Benchmark for Sr4OCl6 (P63mc)

Lattice constant c. Calculations give 7.262 Å with HSE06. Measurements give 7.204 Å (293 K, diffraction) and 7.18 Å (hexagonal, X-ray diffraction).

Volume. Calculations give 25.11 Å³/atom with r2SCAN+rVV10 and 25.63 Å³/atom with r2SCAN. Experiment gives 25.33 Å³/atom (293 K, diffraction).

Lattice constant a. Calculations give 9.509 Å with HSE06. Measurements give 9.451 Å (293 K, diffraction) and 9.44 Å (hexagonal, X-ray diffraction).

Density. Calculations give 3.41 g/cm³ with r2SCAN and 3.48 g/cm³ with r2SCAN+rVV10. Measurements give 3.47 g/cm³ (hexagonal, X-ray density) and 3.44 g/cm³ (hexagonal, directly measured density).